tetragonal ordered InP0.5As0.5 (P-4m2), +2.25% shear deformation between [001] and [100] | DFT (PBE) | min. optical phonon freq. at Γ (imag. as negative): 63.63 cm⁻¹
matlockite PbFCl, -1.5% (001) biaxial strain | DFT-LDA | min. optical phonon freq. at Γ (imag. as negative): 57.82 cm⁻¹
orthorhombic Ca3SnTi2O9 (Cmmm) | PBE+U | hole eff. mass (directional harmonic avg.): 1.150 m_0
rhombohedral PbZnS2 (R-3m) | RPBE | calculated direct gap Eg,dir: 1.208 eV
orthorhombic InGaAlAs3 (Imm2) | MS2 | average electron effective mass: 0.07 m_0
Ga4TeSe3 (P3m1), +2.4% uniaxial strain along [11-20], other dimensions held | PBE+D3(BJ) | mean nearest-neighbour (NN) spacing: 2.497 Å | min. Ga–1NN distance: 2.450 Å | longest Ga–X distance (X = first-shell neighbor): 2.636 Å
monoclinic MnNiO2 (P2/m) | LAK | cell volume per atom: 10.3 Å^3/atom
L12 NbRu3 | DFT (PBE) | bulk modulus B: 270 GPa
hexagonal InN (P6_3/mmc) | r2SCAN meta-GGA | cell volume per atom: 13.0 Å^3/atom; vs experimental value: InN (P63mc): volume = 15.39 Å³/atom (diffraction)
SnCSi6 (R3m), +0.5% biaxial strain in the (0001) plane | GFN1-xTB (tight binding) | cell volume per atom: 19.9 Å^3/atom
monoclinic Hf2WVO8 (C2/m), -3% (001) biaxial strain | DFT (PBE) | cell volume per atom: 11.7 Å^3/atom
tetragonal Fe4CoMnNi2 (P4/mmm) | MACE-MPA-0 (machine-learned potential) | elastic constant C11: 293.5 GPa | elastic constant C12: 27.01 GPa | elastic constant C13: 143.0 GPa | elastic constant C33: 171.5 GPa | elastic constant C44: 129.4 GPa